DFT results

Task: estimate the DFT-PBEsol result for a sheet of NiClI (+2.4% in-plane biaxial strain) (remark: doubtful).
Answer: net moment 0.7 μB per atom

Task: estimate the DFT-PBE result for NaCl-type tin arsenide.
Answer: volume 24 Å³ per atom

Q: What does DFT-r2SCAN give for a sheet of In2SnSe2Te2?
A: The density of states within about 0.2 eV of the Fermi level is 0.298 states/eV per atom.

Q: What does DFT-r2SCAN give for gallium antimonide (Fm-3m) (remark: doubtful: it includes the strain energy of another functional's geometry)?
A: The energy of formation is 0.1 eV per atom.
Experiment gives GaSb (F-43m) a formation enthalpy of -41.8 kJ/mol (298 K).

Q: What does HSE06@PBE give for cadmium(II) chloride (R-3m) (+4.5% (0001) biaxial strain)?
A: The calculated smallest direct gap is 4.368 eV.
When unstrained CdCl2 (R-3m) is measured, the band gap is 6.4 eV (single crystal, near-normal-incidence reflectance).

Task: estimate the revPBE+D3(BJ) result for Cu2ZnSnS4 (I-42m) (+0.8% uniaxial strain along [001]).
Answer: volume 19 Å³ per atom
When unstrained Cu2ZnSnS4 (I-4) is measured, the volume is 20.02 Å³/atom (293 K, diffraction).

Task: estimate the PBE+D3(BJ) result for SnHfS2Se2 (P2/m) (biaxially strained by +3% in the (100) plane, cell otherwise fixed).
Answer: mean distance to the nearest neighbour 2.625 Å, shortest distance from Sn to its first shell of neighbours 2.628 Å and longest distance from Sn to its first shell of neighbours 2.768 Å

Task: estimate the PBE+D3(BJ) result for WTaSe4 (P-6m2) (uniaxially strained by +1.5% along [11-20], zero transverse strain).
Answer: mean distance to the nearest neighbour 2.563 Å, shortest distance from Ta to its first shell of neighbours 2.580 Å and longest distance from Ta to its first shell of neighbours 2.589 Å

Q: What does PBE+D3(BJ) give for copper indium selenophosphate (P-31c) (+0.75% (0001) biaxial strain)?
A: The lattice constant a is 6.405 Å, the lattice constant c is 12.93 Å, the density is 5.161 g/cm³, the mean distance to the nearest neighbour is 2.319 Å, the shortest distance from Se to its first shell of neighbours is 2.217 Å and the longest distance from Se to its first shell of neighbours is 2.217 Å.
As measured, unstrained CuInP2Se6 (P-31c) has a = 6.402, c = 13.358 Å (diffraction).

Q: What does HSEsol give for Hg5MgSe3Te3 (P3m1)?
A: The calculated band gap is 0.0 eV.

Task: estimate the DFT-r2SCAN result for Co3RhFe4 (P4/mmm).
Answer: density of states within about 0.2 eV of the Fermi level 0.459 states/eV per atom, spin polarisation near the Fermi level -41.67 % and largest spin moment on one atom 3.187 μB

Task: estimate the PBE+D3(BJ) result for MoWTa2S8 (Pmm2) (uniaxially strained by +2.4% along [100]).
Answer: volume 18 Å³ per atom